Computed values

With MS-B86bl, we obtain for Sc4Pd2Al [R-3m] a volume of 20 A^3/atom.
With r²SCAN+SOC, we obtain for AlW4 [I4/m] a volume of 16 A^3/atom.
With SevenNet-0+D3(BJ) (machine-learned potential), we obtain for Sb4S3Se3 [Pmc21] a volume of 24 A^3/atom.
Calculations on BaNiSiGe [Pm] with HSEsol yield a volume of 20 A^3/atom.
Calculations on HfTi11N16 [Pm] with GGA-PBEsol yield a volume of 10 A^3/atom.
Calculations on Sc3Pd2Al4 [P-6] with GGA-PBEsol yield a volume of 18 A^3/atom.
Experimentally, RbCuC2 (P4/mmm) has a volume of 24.47 Å³/atom (diffraction). Calculations on beta-RbCuC2 with PET-OMat-S (machine-learned potential) yield a volume of 26 A^3/atom.
Calculations on In3Te2S2 [P-1] with PET-OMat-S (machine-learned potential) yield a volume of 28 A^3/atom.
With MACE-MPA-0 (machine-learned potential), we obtain for ZrTaNb9 [Cm] a volume of 19 A^3/atom.
Calculations on HfSnSe2Te2 [C2/m] with WC yield a volume of 29 A^3/atom.
With GGA-PBEsol, we obtain for MnPdS2 [R-3m] (remark: doubtful: it relaxed to a cell whose proportions differ from the given one's by over 8%) a volume of 15 A^3/atom.
With HSE06, we obtain for SrSbS2I [P21/m] a volume of 35 A^3/atom.
With r²SCAN+D3(BJ), we obtain for V2CrS6 [C2/m] a volume of 18 A^3/atom.
With PET-MAD-S 1.6 (machine-learned potential), we obtain for Rb2Al2SeS3 [Pm] a volume of 33 A^3/atom.
Calculations on RuRhAl2 [P4/mmm] with GGA-PBEsol (remark: doubtful: it relaxed to a cell whose proportions differ from the given one's by over 8%) yield a volume of 13 A^3/atom.
With r²SCAN, we obtain for TlCoCl3 [P63/mmc] a volume of 25 A^3/atom.